According to HSE06, GePS (Cmcm) has a calculated bandgap energy of 1.3 eV. According to linear response in PBEsol, LiSc2Ir (Fm-3m) has an electron-phonon coupling constant λ of 0.26. According to r²SCAN, Au4P2S6 (C2/m) has an electronic part of the relative permittivity (ε_el) of 6.91. According to PBEsol, SmPaC2 (R-3m) has an average linear CTE at 300 K from full quasi-harmonic PBEsol calculations of 7.0 10⁻⁶/K, a fraction of the positive thermal expansion canceled by negative-Grüneisen modes at 300 K (PBEsol) of 0.0 % and a magnitude of the PBEsol mean coefficient of linear thermal expansion α_L at 300 K of 6.8 10⁻⁶/K. According to r²SCAN+rVV10, PdTl4I2 (I4/mmm) has a net magnetization of 0.0 Bohr magnetons per atom. At the r²SCAN level, K2NiF4-type Ba2ZrO4 shows a net magnetization of 0.0 Bohr magnetons per atom. At the HSE06 level, NaAlS2 (R-3m) shows a calculated E_g^dir of 4.10 eV, a density of 2.65 g/cm3 and a formation energy with respect to competing phases of 43 meV atom⁻¹. According to r²SCAN, of the electrons alone, at long wavelengths, jervisite (NaScSi2O6) has a RI of 1.717 and an optical birefringence of 0.028. Measurements on it find a refractive index of 1.683 (at 589 nm, least principal value, optical measurement). According to optB86b-vdW, InBr (Cmcm) has a mean atomic volume of 32 Å³/atom. Measurements on InBr (Cmcm) find a volume of 32.67 Å³/atom (diffraction). At the HSE06 level, CaPbTeO6 (P312) shows a net magnetization of 0.0 Bohr magnetons per atom. According to isotropic Eliashberg theory in PBEsol, RuPdAl2 (Fm-3m) has a T_c (isotropic Migdal–Eliashberg) of 0.0 K. At the DD-r²SCANH with spin-orbit coupling level, AgGaGeSe4 (I-4) shows a DD-r²SCANH direct–fundamental gap difference E_g,dir − E_g of 0.00 eV. According to linear response in PBEsol, LaY (P63/mmc) has an electron-phonon coupling constant λ of 0.82. At the r²SCAN level, Sr2PdC3 (P-3m1) shows a mean atomic volume of 21 Å³/atom. According to r²SCAN+rVV10, Sr2PH (R-3m) has a formation energy per atom of -1.0 eV per atom. According to Boltzmann equation in PBEsol, sulvanite Cu3NbTe4 (P-43m) (temperature: 300) has a directionally averaged phonon thermal conductivity at 300 K calculated with PBEsol of 5.50 W/m-K.